Calculated properties

Experiment gives Mo2Y2O7 (Fd-3m) a volume of 12.17 Å³/atom (diffraction). With r²SCAN, we obtain for Mo₂Y₂O₇ pyrochlore a cell volume per atom of 12.3 Å3/atom.

Calculations on Ti₃Sr₂O₈ (space group C2/m, monoclinic) with HSE06 yield a computed minimum direct energy gap of 4.71 eV, a computed band-gap energy (incl. SOC) of 4.55 eV, a density of 4.31 g/cm^3 and a decomposition energy (negative if stable) of 29 meV per atom.